According to r²SCAN, a neutral missing nitrogen atom (site 1 of 4) in orthorhombic TiNb₇N₈ (Pmm2, no. 25) (32-atom cell, from the pure elements) has a formation energy of 3.23 eV.
According to vdW-DF-C09, ZnFe7 (Im-3m) (far pair) has a density of states within about 0.4 eV of the Fermi level of 0.803 states/eV per atom, a spin polarisation near the Fermi level of 4.21 %, a net spin moment of the cell of 32.54 μB and a largest spin moment on one atom of 2.345 μB.
According to r²SCAN, a slab cut parallel to the (111) plane of calcium fluoride (about 9 Å thick) has an electron affinity of 0.99 eV.
According to HSE06@PBE, the (0001) beta-silicon nitride surface (4.4 Å film) has a calculated smallest direct gap of 2.829 eV. Experimentally, bulk Si3N4 (cubic spinel, Fd-3m) has a band gap of 4.8 eV (powder, soft X-ray absorption and emission spectroscopy).
According to r²SCAN+D3(BJ), the (0001) rhombohedral MgCuO₃ surface (R-3, no. 148) (4.6 Å film) has a largest spin moment on one atom of 0.533 μB.
At the PBE level, a neutral sulfur antisite on the tantalum site in a sheet of tantalum(IV) sulfide (36-atom cell) shows a work function of 5.95 eV.
At the PBE+D3(BJ) level, a neutral sulfur antisite on the selenium site in monoclinic SnPtS₂Se₂ (P2/m, no. 10) (24-atom cell) shows a mean outward shift of the defect site's first shell of neighbours of -0.014 Å and a largest shift of a host atom of 0.038 Å.
According to PBE, the (100) monoclinic tungsten diarsenide surface (C2/m, no. 12) (8.0 Å film) has a mean distance to the nearest neighbour of 2.580 Å, a distance between the film's outermost nuclei of 6.415 Å and a shortest distance between two atoms of 2.529 Å.
According to PBE, rhombohedral InAlS₃ (R3c, no. 161) has a hole mass (harmonic mean over directions) of 0.669 m_e.
According to PBEsol, a neutral missing indium atom in tetragonal InGaAl₂N₄ (P-42m, no. 111) (32-atom cell, from the pure elements) has a formation energy of 6.01 eV.
According to PBE, rutile hafnia has a calculated band gap of 3.90 eV. Measurements on HfO2 (monoclinic, P21/c) find a band gap of 5.8 eV.
According to PBEsol+D3(BJ), a neutral bismuth antisite on the tellurium site (next to 3 Bi) in a sheet of Bi₄Sb₂Te₉ (30-atom cell, from the pure elements) (remark: doubtful: it includes the strain energy of another functional's geometry) has a formation energy of 1.13 eV.
According to rev-vdW-DF2, a neutral oxygen interstitial defect in trigonal Mo₄S₃Te₅ (P3m1, no. 156) (36-atom cell, from the pure elements) has a formation energy of -1.25 eV.
At the LDA level, the (001) surface of PbGeO3 (C2/m) (20.1 Å film) shows an ionization potential of 5.60 eV.
At the PBEsol level, the (10-11) surface of ilmenite-type NaNbO3 (R-3) (17.7 Å film) shows a mean distance to the nearest neighbour of 1.970 Å, a distance between the film's outermost nuclei of 17.26 Å and a shortest distance between two atoms of 1.769 Å.
According to PBE, zirconium on the hafnium site (next to 6 N) in rhombohedral Hf₂Ti₂CN₃ (R3m, no. 160) (25% Zr) has a density of states within about 0.4 eV of the Fermi level of 0.336 states/eV per atom.
At the BLYP level, a neutral native tin interstitial in tetragonal cobalt distannide (I4/mcm, no. 140) (24-atom cell, Sn-rich) (remark: doubtful: it includes the strain energy of another functional's geometry) shows a formation energy of 7.97 eV.
At the PBE level, rock-salt quicklime (Fm-3m, no. 225) shows a volume of 14.2 Å³/atom. When it is measured, the volume is 13.95 Å³/atom (298 K, diffraction).
According to PBEsol, monoclinic GeC₃O₈ (C2, no. 5) has a lattice constant a of 5.912 Å, a lattice constant b of 5.901 Å, a lattice constant c of 6.103 Å and a β of the conventional cell of 90.24 °.
At the PBEsol level, the (010) orthorhombic ZrPtSi₂ surface (Pmc2₁, no. 26) (20.8 Å film) shows a surface energy of 2.52 J/m2.
According to SevenNet-0+D3(BJ) (machine-learned potential), a nanosheet of rhombohedral Ga₂TeSe (R3m, no. 160) (1 layer) has a cleavage energy of 0.32 J/m2.
According to PBEsol, zinc on the indium site in rhombohedral InGaAl₂O₆ (R3, no. 146) (1 in 4) has a net spin moment of the cell of 0.997 μB and a largest spin moment on one atom of 0.080 μB.
According to PBEsol, a neutral single vacancy in hexagonal-diamond germanium (48-atom cell) has a calculated gap between filled and empty levels of 0.000 eV.
At the PBEsol level, orthorhombic Ga₄AlSb₅ (Imm2, no. 44) (remark: doubtful: the gap is so narrow that the bands may be inverted) shows a hole mass (harmonic mean over directions) of 0.046 m_e.
According to PW91, the (001) tetragonal palladium monosilicide surface (P4/nmm, no. 129) (10.1 Å film) (remark: doubtful) has a density of states within about 0.2 eV of the Fermi level of 0.231 states/eV per atom.
At the PBE level, the (110) tetragonal Ti₂PtZn surface (P4mm, no. 99) (4.6 Å film) shows a density of states within about 0.2 eV of the Fermi level of 1.017 states/eV per atom.
At the LDA level, a sheet of Mo3WSe2Te6 (remark: doubtful) shows a work function of 4.70 eV.
At the r²SCAN level, the (001) cubic lanthanum dodecaboride surface (Fm-3m, no. 225) (3.8 Å film) (remark: doubtful: it includes the strain energy of another functional's geometry) shows a surface energy of 3.25 J/m2.
At the PBEsol level, the (110) tetragonal LaMgSi surface (I4₁md, no. 109) (7.7 Å film) shows a work function of 3.44 eV.
At the rVV10 level, a nanosheet of hexagonal boron nitride (P-6m2, no. 187) (2 layers) shows a cleavage energy of 0.46 J/m2.
According to HSE06, the (11-20) trigonal In₂AsSb surface (P3m1, no. 156) (6.8 Å film) has a calculated band gap of 1.33 eV. Experimentally, InAs0.50Sb0.50 (alloy, zinc blende, F-43m) has a band gap of 0.11 eV (film, 5 K, magneto-infrared transmission).
According to MACE-MPA-0 (machine-learned potential), bismuth on the selenium site (next to 4 Zn) in monoclinic Cd₂Zn₃Se₃Te₂ (Cm, no. 8) (1 in 9) has a substitution energy of 1.64 eV.